Computed values

crystal & symmetry & system & method & remark & result & experiment \\
\hline
scandium palladium boride Sc$_{2}$Pd$_{6}$B & Fm$\bar{3}$m, No. 225 & - & r2SCAN-L & - & formation energy -0.74 eV/atom & - \\
ZnTe (zinc telluride) & P6$_{3}$/mmc, No. 194 & P = 4 GPa & revTPSS & - & volume 25.6 Å³/atom & ZnTe (F-43m) at ambient pressure: volume = 28.22 Å³/atom (diffraction) \\
intermetallic RhFe$_{3}$ & Pmmn, No. 59 & - & DFT-r2SCAN & doubtful: it relaxed to a cell whose proportions differ from the given one's by over 8% & volume 12.9 Å³/atom & - \\
corundum-type divanadium trioxide & R$\bar{3}$c, No. 167 & - & DFT-HSE06 & doubtful: it includes the strain energy of another functional's geometry & formation energy -2.81 eV/atom & formation enthalpy = -1218.8 kJ/mol (corundum, 298.15 K, combustion calorimetry) \\
chromium platinum nickel phosphide CrPt$_{4}$NiP & P4/mmm, No. 123 & - & PET-OMat-S (machine-learned potential) & - & bulk modulus 188 GPa & - \\
Li$_{3}$AgH$_{4}$Se$_{4}$ & P2, No. 3 & - & DFT-PBEsol & - & lowest optical phonon at the zone centre (negative if imaginary) 44.51 cm⁻¹; mean electronic relative permittivity 4.358; long-wavelength refractive index (mean over directions) 2.087 & - \\
intermetallic ZrAgZn & P$\bar{6}$2m, No. 189 & - & DFT-PBEsol & - & formation energy -0.12 eV/atom & - \\
double perovskite strontium iron niobate & I4/m, No. 87 & - & AM05+U & not the ground state & net magnetic moment 0.50 μB/atom & - \\
rubidium magnesium cadmium fluoride Rb$_{2}$MgCdF$_{6}$ & Fm$\bar{3}$m, No. 225 & biaxial ε$_{∥}$ = +2%, (001) plane & DFT-HSE06 & - & volume 15.8 Å³/atom & - \\
ordered Si$_{0.5}$Sn$_{0.5}$ & P3m1, No. 156 & biaxial ε$_{∥}$ = -0.75%, (0001) plane & DFT-HSE06 & - & calculated smallest direct gap 1.161 eV & - \\
ordered SnS$_{0.75}$Se$_{0.25}$ & Amm2, No. 38 & P = 3 GPa & r2SCAN+rVV10 & - & volume 23.1 Å³/atom & - \\
TaNbAsBi & Cm & - & DFT-r2SCAN & - & formation energy -0.15 eV/atom & - \\
Ti4Ni3 & P6/mmm & - & DFT-r2SCAN & - & density of states within about 0.2 eV of the Fermi level 0.962 states/eV per atom; shear modulus (Hill average) 82.91 GPa; Young's modulus (Hill average) 213.2 GPa; elastic constant C11 319.9 GPa; elastic constant C12 97.59 GPa; elastic constant C13 98.19 GPa & - \\
Mn2InGa & P4/mmm & - & SevenNet-l3i5 (machine-learned potential) & - & formation energy 0.05 eV/atom & - \\
intermetallic Ca$_{2}$PdAu$_{3}$In$_{2}$ & P3m1, No. 156 & biaxial ε$_{∥}$ = +2%, (0001) plane & vdW-DF & - & density of states within about 0.2 eV of the Fermi level 0.464 states/eV per atom & - \\
intermetallic Ni$_{7}$Cu$_{2}$ & P$\bar{6}$2m, No. 189 & - & DFT-PBEsol & - & bulk modulus 211 GPa & - \\
PF3 & Ama2 & +0.75% biaxial strain in the (100) plane & LC-ωPBE & - & calculated band gap 13.14 eV & - \\
intermetallic ScAuGa & C2/m, No. 12 & - & PET-OMAD-S (machine-learned potential) & without LO-TO splitting & highest zone-center phonon frequency 240 cm-1 & - \\
C$_{4}$H$_{8}$N$_{10}$O$_{8}$ & P$\bar{1}$, No. 2 & biaxial ε$_{∥}$ = -1.6%, (010) plane & HSE06+D3(BJ) & - & calculated smallest direct gap 3.757 eV & - \\
intermetallic ScNi$_{3}$Ga$_{2}$ & P6$_{3}$/mmc, No. 194 & - & PET-OMat-S (machine-learned potential) & without LO-TO splitting & highest zone-center phonon frequency 246 cm-1 & - \\
Cd$_{2}$Hg$_{4}$S$_{3}$Se$_{3}$ & P3m1, No. 156 & biaxial ε$_{∥}$ = +2.4%, (0001) plane & DFT-HSE06 & - & calculated smallest direct gap 0.375 eV & - \\
intermetallic MgTaCo$_{2}$ & Fm$\bar{3}$m, No. 225 & - & DFT-r2SCAN & - & net magnetic moment 0.25 μB/atom & - \\
LiC$_{2}$N$_{3}$ & Cmcm, No. 63 & - & TASK & doubtful & hole mass (harmonic mean over directions) 2.525 m_e & - \\
Cs$_{2}$LiNF$_{6}$ & Fm$\bar{3}$m, No. 225 & - & DFT-HSE06 & without LO-TO splitting & highest zone-center phonon frequency 459 cm-1 & - \\